DFT results

Task: estimate the HSE06 result for ordered Ge₀.₃₇₅Si₀.₆₂₅ (P-4m2).
Answer: calculated minimum vertical band gap 1.176 eV

Q: What does PBEsol give for LaBiO2Se (I4mm) (remark: doubtful: two programs disagree under PBEsol)?
A: The relative permittivity εr (electronic contribution, averaged over directions) is 8.997 and the directionally averaged long-wavelength refractive index is 2.999.

Q: What does CHGNet 0.3.0 (machine-learned potential) give for La₆Sb₃Se₂S (C2/m) (-1.5% uniaxial deformation along [010])?
A: The lowest zone-centre optic mode frequency (negative when imaginary) is 33.80 cm-1.

Q: What does GAM give for NaKSe (P4/nmm)?
A: The single-crystal elastic constant C33 is 32.41 GPa, the single-crystal elastic constant C44 is 10.37 GPa, the VRH Poisson's ratio is 0.257, the isotropic aggregate VP is 3.609 km/s, the shear sound speed (polycrystalline) is 2.064 km/s and the ΘD (elastic) is 217.7 K.

Task: estimate the PBEsol result for ordered W₀.₅Mo₀.₅ (Cmmm).
Answer: density of states within about 0.2 eV of the Fermi energy 0.546 states/eV per atom, mean Fermi velocity ⟨vF⟩ 7.741 10⁵ m/s, direction-averaged Drude plasma frequency 8.136 eV and ρ × λ (directional average) 6.902 10⁻¹⁶ Ω m²

Q: What does rev-vdW-DF2 give for Mo₄WTa (Cmmm)?
A: The E_f is -0.09 eV/atom.

Q: What does MACE-MPA-0 (machine-learned potential) give for AuSrBaAs (F-43m)?
A: The cell volume per atom is 30.7 Å3/atom.

Q: What does r2SCAN+SOC give for Ba2IrCu (R3m) (remark: doubtful)?
A: The mean Fermi velocity ⟨vF⟩ is 2.459 10⁵ m/s.

Task: estimate the PBEsol result for SnCd₂LaGe (I4mm).
Answer: cell volume per atom 24.2 Å3/atom

Q: What does DD-PBE0+SOC give for kesterite Cu2ZnGeS4 (I-4) (+2% biaxial strain in the (100) plane)?
A: The calculated minimum vertical band gap is 1.590 eV.
Experimentally, unstrained Cu2ZnGeS4 (I-4) has a band gap of 2.07 eV (300 K, optical transmission).

Task: estimate the HSE06 result for NiNb₅ (P4/mmm).
Answer: single-crystal elastic constant C33 264.8 GPa, single-crystal elastic constant C44 19.22 GPa, VRH Poisson's ratio 0.429, isotropic aggregate VP 5.073 km/s, shear sound speed (polycrystalline) 1.784 km/s and ΘD (elastic) 236.5 K

Q: What does SG4 give for In₃Cu₂La (P6/mmm)?
A: The density of states within about 0.2 eV of the Fermi energy is 0.371 states/eV per atom.

Task: estimate the r²SCAN result for ordered Ga₀.₄Al₀.₆P₀.₆Sb₀.₄ (Imm2).
Answer: calculated electronic band gap 1.16 eV

Task: estimate the r²SCAN result for CoNi3 (R-3m) (+0.8% biaxial strain in the (0001) plane).
Answer: density of states within about 0.2 eV of the Fermi energy 1.091 states/eV per atom, mean Fermi velocity ⟨vF⟩ 3.375 10⁵ m/s, spin polarization near EF -74.35 %, largest local magnetic moment (spin contribution) 1.948 μ_B, E_strain 2.194 meV/atom and average in-plane stress (σxx + σyy)/2 (tensile > 0) 3.834 GPa
When unstrained CoNi3 (alloy, Fm-3m) is measured, the ordered moment is 1.9 μB (for Co, neutron diffuse scattering).

Q: What does HSE06 give for Ba4Hg (I4/m)?
A: The single-crystal elastic constant C33 is 27.42 GPa, the single-crystal elastic constant C44 is 8.11 GPa and the VRH Poisson's ratio is 0.268.

Q: What does M06-2X give for Al₄CdP₄Se (R3m)?
A: The calculated electronic band gap is 4.52 eV.

Q: What does SevenNet-l3i5 (machine-learned potential) give for BiBaLi (P4/nmm)?
A: The cell volume per atom is 33.7 Å3/atom.

Q: What does LDA+SOC give for ZrPt4Sn (F-43m) (on the lattice of ZrNi4Sn)?
A: The density of states within about 0.2 eV of the Fermi energy is 0.322 states/eV per atom.

Q: What does SevenNet-l3i5+D3(BJ) (machine-learned potential) give for Be5SSe4 (R3m) (remark: without LO-TO splitting)?
A: The highest optical phonon frequency at Γ is 632 cm-1.

Q: What does r²SCAN give for Mo₆Nb (R-3m)?
A: The unit-cell edge length a is 4.483 Å, the cell length c is 19.21 Å, the crystal density is 9.961 g/cm3 and the ⟨dNN⟩ is 2.718 Å.

Task: estimate the WC result for MgZn2Se3 (I-4m2) (-3% biaxial strain in the (001) plane).
Answer: E_strain 10.03 meV/atom and average in-plane stress (σxx + σyy)/2 (tensile > 0) -2.181 GPa

Q: What does r²SCAN give for ordered AuIn₀.₅Ga₀.₅O₂ (Pnnm) (remark: doubtful: the gap is so narrow that the bands may be inverted)?
A: The directionally averaged hole effective mass (harmonic mean) is 0.617 m₀.

Task: estimate the HSE06 result for Ga₅N₂Sb₃ (Imm2).
Answer: calculated electronic band gap 0.00 eV

Q: What does HSE06 give for Ru₂VSi (Fm-3m) (under 2.5 GPa) (remark: not the ground state)?
A: The magnetization M is 0.25 μ_B/atom.

Task: estimate the HSE06 result for HgNa₂SiS₄ (I-42m) (-3% uniaxial deformation along [110]).
Answer: mean transverse normal strain 0.697 %

Task: estimate the PBEsol result for ZnHgCdS₃ (Pmm2).
Answer: directionally averaged hole effective mass (harmonic mean) 0.215 m₀, polycrystalline shear modulus in the Voigt-Reuss-Hill approximation 21.26 GPa, polycrystalline Young's modulus (Hill) 57.61 GPa, VRH Poisson's ratio 0.355 and isotropic aggregate VP 4.057 km/s

Task: estimate the HSE06 result for HgZn₂SbI₃ (Pm).
Answer: calculated electronic band gap 1.12 eV

Q: What does PBEsol give for HgRb₂Se (Fm-3m)?
A: The lowest zone-centre optic mode frequency (negative when imaginary) is 41.54 cm-1, the relative permittivity εr (electronic contribution, averaged over directions) is 6.423, the directionally averaged long-wavelength refractive index is 2.534 and the refractive index difference ne − no is 0.000.

Q: What does vdW-DF3-opt2 give for MgP4 (P21/c) (at 7.5 GPa)?
A: The calculated electronic band gap is 0.24 eV.

Task: estimate the r²SCAN result for ZrLaSi (P4/nmm).
Answer: density of states within about 0.2 eV of the Fermi energy 1.184 states/eV per atom, direction-averaged Drude plasma frequency 2.753 eV, Drude ħω_p (ab-plane component) 2.921 eV, ħω_p,c 2.381 eV, ρ × λ (directional average) 17.16 10⁻¹⁶ Ω m² and ρλ perpendicular to the c-axis 14.59 10⁻¹⁶ Ω m²

Q: What does rVV10 give for GeH₄ (C2/c) (under 8 GPa)?
A: The lowest zone-centre optic mode frequency (negative when imaginary) is 70.62 cm-1.

Task: estimate the MACE-MPA-0+D3(BJ) (machine-learned potential) result for Bi2Br4ICl (Cm) (remark: without LO-TO splitting).
Answer: highest optical phonon frequency at Γ 208 cm-1